At the r2SCAN level, neutral Ga_Sb (site 7 of 7) in Al3Ga4Sb7 [R3m] (cell size N_atoms = 42) shows a mean outward shift of the defect site's first shell of neighbours of -0.164 Å and a largest shift of a host atom of 0.194 Å.
According to HSE06@PBE, a sheet of As4P3I3 (remark: doubtful) has an ionization potential of 5.59 eV.
According to PBEsol, ordered Mg0.5Cd0.5O [P4/mmm] has a calculated band gap of 0.29 eV.
At the PBE+D3(BJ) level, a neutral Se vacancy (site 5 of 7) in Mo4Se7Te [Pm] (24-atom cell) shows a mean outward shift of the defect site's first shell of neighbours of -0.043 Å and a largest shift of a host atom of 0.051 Å.
At the PBE0 level, Cu2ScGaO4 [P-3m1] shows a calculated widest gap near the Fermi level of 3.281 eV and a calculated gap between filled and empty levels of 3.281 eV.
According to PBE0@PBE, ordered Ga0.5Al0.5N [R3m] has a calculated widest gap near the Fermi level of 4.469 eV and a calculated gap between filled and empty levels of 4.469 eV.
At the PBE level, an isolated sheet of MoSSe3W [Cm] (thickness of 2 layers) shows a calculated smallest direct gap of 1.304 eV.
According to PBE, Te_Br in a sheet of Br3F3Sc2 (substitution level 1/12) has a lattice constant a of 6.225 Å, a height between the outermost atoms of 3.042 Å, a mean distance from the doped site to its 3 nearest neighbours of 3.034 Å and a change in area per atom of 0.179 %.
At the LDA level, C2MoTa [P-6m2] shows a density of states within about 0.4 eV of the Fermi level of 0.477 states/eV per atom.
According to PBEsol, the (110) surface plane of sinoite (N2OSi2) (slab thickness = 4.7 Å) has a surface energy of 1.90 J/m².
According to PW91, a (10-10)-oriented wurtzite InSb surface (slab thickness = 8.0 Å) has a calculated band gap of 0.75 eV. In the lab, bulk InSb (ZnS type, F-43m) shows a band gap of 0.17 eV (298 K).
According to rev-vdW-DF2+U, the (100) surface of TiIrO4 [Cmmm] (12.8 Å film) has a work function of 6.13 eV.
At the PBEsol level, a (11-20)-oriented AuPdSn2 surface [P-3m1] (slab thickness = 4.2 Å) shows a surface energy of 0.84 J/m².
According to r²SCAN+D3(BJ), neutral V_Sb (site 3 of 3) in Bi3S2Sb3Se4 [P3m1] (cell size N_atoms = 36) has a mean outward shift of the defect site's first shell of neighbours of 0.050 Å and a largest shift of a host atom of 0.472 Å.
According to PBEsol+D3(BJ), Br2CsI2K3 [I4/mmm] (remark: doubtful) has a hole mass (harmonic mean over directions) of 0.825 m_e.
At the PET-OMat-S (machine-learned potential) level, pyrite-type IrTe2 shows a volume of 23.3 Å³ per atom. When IrTe2 (C2) is measured, the volume is 23.77 Å³/atom (100 K, diffraction).
According to PBEsol, Bi substituting for As (site 3 of 5) in In2Ga3As5 [R3m] (20% Bi) has a lattice constant a of 4.174 Å, a lattice constant c of 52.84 Å, a mean distance from the doped site to its 4 nearest neighbours of 2.823 Å and a change in volume per atom of 6.758 %.
At the r2SCAN level, a neutral Mo vacancy in ZrMo2 [I41/amd] (under -0.8% of biaxial strain in the (001) plane, 24-atom cell, Mo-rich) shows a formation energy of 3.39 eV.
According to LDA, fcc Al has a bulk modulus of 83 GPa. Measurements on it find a bulk modulus of 75 GPa (pure, soft).
According to PBEsol, GaIn2N6Sc3 [Pm] has a mean electron effective mass of 0.30 electron masses.
At the HSE06@PBE level, HfO2 [Pca21] shows a calculated band gap of 6.23 eV. Experiment gives HfO2 (phase not stated) a band gap of 5.8 eV (approximate).
At the PBE level, B_N (site 2 of 2) in CN3Ti4 [P4/mmm] (substitution level 1/12) shows a lattice constant a of 3.028 Å, a lattice constant c of 8.566 Å, a mean distance from the doped site to its 6 nearest neighbours of 2.155 Å and a change in volume per atom of 1.036 %.
According to PBEsol, a (001)-oriented BrNaO3 surface [P2_13] (slab thickness = 10.0 Å) has a surface energy of 0.19 J/m².
According to PBEsol, a (001)-oriented Ag2In5 surface [C2/m] (slab thickness = 14.2 Å) has a surface energy of 0.52 J/m².
According to LDA, neutral V_Rh in MoRh3Zr2 [R-3m] (pure-element reservoirs, 24-atom supercell) (remark: doubtful: it includes the strain energy of another functional's geometry) has a formation energy of 3.40 eV.
According to PBE, the (001) surface of LaAsO3 [P21/m] (12.1 Å film) has an electron affinity of 2.35 eV.
At the PBE level, a (001)-oriented NiSiTi surface [P4/nmm] (slab thickness = 6.2 Å) (remark: doubtful) shows a density of states within about 0.2 eV of the Fermi level of 0.517 states/eV per atom.
According to r2SCAN, a (010)-oriented beta-AuSe surface [C2/m] (slab thickness = 5.6 Å) has a work function of 4.85 eV.
At the r2SCAN level, InO3Sc [R32] shows a bulk modulus of 184 GPa.
At the r2SCAN level, Al2In2PAs2Sb [Cmmm] shows a density of states within about 0.4 eV of the Fermi level of 0.394 states/eV per atom.
According to PBEsol, a (110)-oriented CaF2-type CoSi2 surface (slab thickness = 7.5 Å) has a surface energy of 1.99 J/m².
According to BLYP, neutral Hf_i in AgHf2IrSn2 [R3m] (cell size N_atoms = 24) (remark: doubtful: the moment doesn't fit the electron count, so bands are partly filled on this k-mesh) has a net spin moment of the cell of 1.556 μB and a largest spin moment on one atom of 0.367 μB.